DFT results

According to DFT (r2SCAN), elpasolite GaKCs2F6 has a mean atomic volume of 18.1 Å³ per atom.

At the DFT-PBEsol level, Mn3V6TiZr2 (space group #71) (-1% [001] uniaxial strain) shows a mean atomic volume of 13.7 Å³ per atom.

At the DFT (r2SCAN) level, Cu3Ag5 (space group #10) (under biaxial strain of +0.8% in the (001) plane) shows a mean atomic volume of 15.2 Å³ per atom.

According to DFT-PBEsol, Mo3Nb2Ti (space group #65) (under biaxial strain of -0.75% in the (010) plane) has a mean atomic volume of 15.9 Å³ per atom.

According to DFT (r2SCAN), Al3Au2PtZr2Hf (space group #38) (under biaxial strain of -4.5% in the (001) plane) has a mean atomic volume of 17.3 Å³ per atom.

At the DFT-PBEsol level, Bi2Ti3ScP2 (space group #156) (ordered P3m1 structure with 26% unlike-atom pairs) shows a mean atomic volume of 19.1 Å³ per atom.

According to PET-MAD-S 1.6 (machine-learned potential), La2SbSe (space group Fd-3m) (+2.4% biaxial strain in the (001) plane) has a mean atomic volume of 33.0 Å³ per atom.

According to MACE-MPA-0 (machine-learned potential), GaNiPdTi (space group #216) has a mean atomic volume of 14.1 Å³ per atom.

According to BEEF-vdW, GaCu3Ti2 (space group #65) has a mean atomic volume of 14.5 Å³ per atom.

According to DFT-PBEsol, Sn3MoS6Se2 (space group #12) has a mean atomic volume of 23.4 Å³ per atom.

According to DFT-PBEsol, HfZr2Co9 (space group R-3m) (+2% biaxial strain in the (0001) plane) has a mean atomic volume of 12.8 Å³ per atom.

According to DFT (r2SCAN), Pd2CuSn4 (space group R-3m) (+3% biaxial strain in the (11-20) plane) has a mean atomic volume of 21.2 Å³ per atom.

At the PET-OMAD-S (machine-learned potential) level, Ti3Cr2N4 (space group C2/m) (at 4 GPa) shows a mean atomic volume of 9.4 Å³ per atom.

According to non-SCC DFTB (tight binding), silica (space group #1) has a mean atomic volume of 16.2 Å³ per atom. Measurements on SiO2 (P1) find a volume of 14.74 Å³/atom (diffraction).

At the HSE06+D3 level, antimony selenobromide (space group #186) shows a mean atomic volume of 30.3 Å³ per atom.

At the DFT (r2SCAN) level, Pb3MoO6 (space group C2/m) (-1% biaxial strain in the (001) plane) shows a mean atomic volume of 15.4 Å³ per atom.

At the r2SCAN+D4 level, Zn3Be2S5 (space group #160) shows a mean atomic volume of 17.3 Å³ per atom.

At the DFT (r2SCAN) level, Zn2CdMgSe4 (space group #119) shows a mean atomic volume of 20.4 Å³ per atom.

According to optPBE-vdW, SnHg2PbS4 (space group #47) has a mean atomic volume of 24.1 Å³ per atom.

According to MACE-MPA-0+D3(BJ) (machine-learned potential), Ba2Ca2AsBiS (space group #107) has a mean atomic volume of 33.4 Å³ per atom.

At the PET-OMat-S (machine-learned potential) level, VMo4 (space group #87) shows a mean atomic volume of 15.3 Å³ per atom.

At the MACE-MPA-0 (machine-learned potential) level, CoCu2I4 (space group #42) (under biaxial strain of +1.5% in the (001) plane) shows a mean atomic volume of 32.2 Å³ per atom.

At the DFT-PBEsol level, TaNa3Se4 (space group #121) shows a mean atomic volume of 31.9 Å³ per atom.

According to DFT (r2SCAN), HfPb4Ba2O8 (space group #139) has a mean atomic volume of 18.9 Å³ per atom.

At the DFT-PBEsol level, γ′-tetracobalt nitride (under biaxial strain of +1.5% in the (001) plane) shows a mean atomic volume of 10.2 Å³ per atom.

According to hybrid DFT (HSE06), Zn2BeMgS4 (space group #121) has a mean atomic volume of 18.9 Å³ per atom.

According to PET-OMAD-S (machine-learned potential), Mg3BeS4 (space group #121) has a mean atomic volume of 20.1 Å³ per atom.

According to PET-OMat-S (machine-learned potential), Ni3VSi2 (space group #187) has a mean atomic volume of 11.7 Å³ per atom.

According to DFT (r2SCAN), Y2PtAuGa4Al8 (space group I4/mmm) has a mean atomic volume of 18.4 Å³ per atom.

At the DFT-PBEsol level, CsVCl6 (space group R-3m) shows a mean atomic volume of 28.8 Å³ per atom.

According to PET-MAD-S 1.6 (machine-learned potential), Pb3ZnS4 (space group Pmn21) has a mean atomic volume of 25.4 Å³ per atom.

At the MACE-MPA-0 (machine-learned potential) level, MoWSc2 (space group #99) shows a mean atomic volume of 19.2 Å³ per atom.